Within r²SCAN, Cl5KNa4 (Immm) is found to have a calculated widest gap near the Fermi level of 5.832 eV and a calculated gap between filled and empty levels of 5.832 eV. When Mo0.5W0.5Se2 (monolayer, P63/mmc) is measured, the optical gap is 1.63 eV (monolayer, 12 K, photoluminescence). A neutral W_Mo center in MoSe4W (P-6m2) (calculated in a cell of 24 atoms) was studied in HSE, where its calculated widest gap near the Fermi level equals 1.320 eV and its calculated gap between filled and empty levels equals 1.320 eV. Within PBEsol0, GeO8Zr3 (I-42m) is found to have a calculated widest gap near the Fermi level of 6.391 eV and a calculated gap between filled and empty levels of 6.391 eV. A Si_Ga center (site 1 of 3) in Al3As4Ga3P2 (P3m1) (1 of 9 replaced) was studied in r²SCAN (remark: doubtful), where its calculated widest gap near the Fermi level equals 1.143 eV. In experiments on undoped Si3N4 (amorphous), the band gap is 5.0 eV (298 K). Within SCAN, an O_N center (site 2 of 2) in β-silicon nitride (P63/m) (1 of 16 replaced) (remark: doubtful: the moment doesn't fit the electron count, so bands are partly filled on this k-mesh) is found to have a calculated widest gap near the Fermi level of 4.611 eV and a calculated gap between filled and empty levels of 0.000 eV. Measurements on BiFeO3 (R3c) find an ordered moment of 3.75 μB (R3c, for Fe). Within r2SCANh, rhombohedral BiFeO3 (R3c) is found to have a calculated widest gap near the Fermi level of 3.012 eV, a calculated gap between filled and empty levels of 3.012 eV and a largest spin moment on one atom of 4.085 μB. Within HSE06@PBE, a neutral Ge_Si center (6-fold site) in GeN8Si5 (F-43m) (calculated in a cell of 28 atoms) is found to have a calculated widest gap near the Fermi level of 4.253 eV and a calculated gap between filled and empty levels of 4.253 eV. MoSTe3W (P3m1) was studied in r²SCAN, where its calculated widest gap near the Fermi level equals 0.528 eV and its calculated gap between filled and empty levels equals 0.528 eV. AlN4Sc3 (R-3m) was studied in r²SCAN, where its calculated widest gap near the Fermi level equals 0.621 eV and its calculated gap between filled and empty levels equals 0.621 eV. A neutral Li interstitial in Li2TaSbO6 (R3) (40-atom cell) was studied in GGA-PBEsol, where its calculated widest gap near the Fermi level equals 3.023 eV and its calculated gap between filled and empty levels equals 0.000 eV. Within r²SCAN, C4Si (R-3m) is found to have a calculated widest gap near the Fermi level of 1.317 eV and a calculated gap between filled and empty levels of 1.317 eV. A Cd_B center in zircon-type BO4Ta (1 of 6 replaced) was studied in GGA-PBEsol, where its calculated widest gap near the Fermi level equals 2.937 eV and its calculated gap between filled and empty levels equals 0.031 eV. A neutral Al_In center (site 2 of 3) in AlIn5Sb6 (Pmm2) (calculated in a cell of 24 atoms) was studied in r²SCAN, where its calculated widest gap near the Fermi level equals 0.369 eV and its calculated gap between filled and empty levels equals 0.369 eV. Within HSE06@PBE, a neutral V_O center (site 4 of 4) in HfO8SiSn2 (Cmm2) (calculated in a cell of 24 atoms) is found to have a calculated widest gap near the Fermi level of 2.629 eV and a calculated gap between filled and empty levels of 2.629 eV. In the lab, undoped InSe (P-6m2) shows a band gap of 1.31 eV (4 K, near-band-edge photoluminescence peak). Within r²SCAN, a Bi_Se center (site 1 of 2) in ε-indium monoselenide (P-6m2) (dopant: Bi, 6.25%) is found to have a calculated widest gap near the Fermi level of 0.517 eV and a calculated gap between filled and empty levels of 0.000 eV. Measurements on undoped AlAs (cubic, F-43m) find a band gap of 2.16 eV (indirect). Within PBE+D3, a neutral V_As center in WZ aluminum arsenide (calculated in a cell of 48 atoms) is found to have a calculated widest gap near the Fermi level of 0.927 eV and a calculated gap between filled and empty levels of 0.105 eV. A Li_Mg center (6-fold site) in Mg2O8Sn3 (P63mc) (1 of 4 replaced) was studied in r²SCAN, where its calculated widest gap near the Fermi level equals 2.711 eV and its calculated gap between filled and empty levels equals 0.000 eV. A neutral Cd vacancy (next to 1 S and 3 Te) in Cd3SSeTe (P3m1) (24-atom cell) was studied in GGA-PBE, where its calculated widest gap near the Fermi level equals 0.305 eV and its calculated gap between filled and empty levels equals 0.000 eV. As measured, Mg0.5Zn0.5O (alloy) has a band gap of 4.5 eV (film, metastable solid solution). MgO2Zn (R-3m) (+2.4% biaxial epitaxial strain on (0001), i.e. {111} referred to the cubic parent cell) was studied in HSEsol, where its calculated widest gap near the Fermi level equals 4.130 eV and its calculated gap between filled and empty levels equals 4.130 eV. Within HSE, In3Ga4AlN8 (Pm) is found to have a calculated widest gap near the Fermi level of 1.906 eV and a calculated gap between filled and empty levels of 1.906 eV. Within r²SCAN, a neutral V_As center in a sheet of AsGeSe (calculated in a cell of 24 atoms) is found to have a calculated widest gap near the Fermi level of 0.935 eV and a calculated gap between filled and empty levels of 0.000 eV. Ge3Si5 (Cmm2) was studied in PBE0@PBE, where its calculated widest gap near the Fermi level equals 1.485 eV and its calculated gap between filled and empty levels equals 1.485 eV. A neutral V_Hf center in C2HfSi (P63mc) (calculated in a cell of 32 atoms) was studied in GGA-PBEsol, where its calculated widest gap near the Fermi level equals 0.376 eV and its calculated gap between filled and empty levels equals 0.000 eV. Within r²SCAN, a P_S center in a sheet of SSeZr (1 of 12 replaced) is found to have a calculated widest gap near the Fermi level of 1.020 eV and a calculated gap between filled and empty levels of 0.000 eV. Within GGA-PBEsol, a neutral Mo-on-W antisite in WMoO6 (P4cc) (32-atom cell) is found to have a calculated widest gap near the Fermi level of 0.647 eV and a calculated gap between filled and empty levels of 0.647 eV. A neutral Si vacancy in tetragonal SiS2 (I-42d) (30-atom cell) was studied in HSE06@PBE, where its calculated widest gap near the Fermi level equals 3.358 eV and its calculated gap between filled and empty levels equals 3.358 eV. In the lab, SiC (F-43m) shows a band gap of 2.2 eV (3C, bulk). Within GGA-PBE, β-silicon carbide is found to have a calculated widest gap near the Fermi level of 1.556 eV and a calculated gap between filled and empty levels of 1.556 eV. cristobalite-type boron phosphate was studied in PBE+D3(BJ), where its calculated widest gap near the Fermi level equals 7.541 eV and its calculated gap between filled and empty levels equals 7.541 eV. CN7Si6 (P1) (dopant pair: middle) was studied in PW91, where its calculated widest gap near the Fermi level equals 2.821 eV and its calculated gap between filled and empty levels equals 0.426 eV. When undoped Zn2SiO4 (willemite, R-3) is measured, the band gap is 5.4 eV. Within GGA-PBE, a Ga_Zn center in zinc silicate phase II (1 of 8 replaced) is found to have a calculated widest gap near the Fermi level of 2.302 eV and a calculated gap between filled and empty levels of 0.000 eV. Within WC, C6Si5Sn (P3m1) is found to have a calculated widest gap near the Fermi level of 0.613 eV and a calculated gap between filled and empty levels of 0.613 eV. Within LDA, a P_Se center (site 2 of 2) in CdS3Se2Zn4 (Cm) (1 of 6 replaced) is found to have a calculated widest gap near the Fermi level of 1.056 eV and a calculated gap between filled and empty levels of 0.000 eV.